According to revTPSS, pyrophanite (manganese(II) titanate) has a calculated energy gap of 1.39 eV.
At the HSEsol level, barium zinc tungstate (space group Fm-3m) shows a calculated energy gap of 4.54 eV.
At the QSGW with the vertex level, CsTa3O6(SeO3)2 (space group P-3m1) (geometry optimized with r2SCAN) shows a calculated energy gap of 5.53 eV.
At the G₀W₀@r²SCAN level, silver niobium oxide (space group Pbcm) (geometry optimized with r2SCAN) shows a calculated energy gap of 3.30 eV. In the lab, it shows a band gap of 2.8 eV (polycrystal, UV-vis absorption).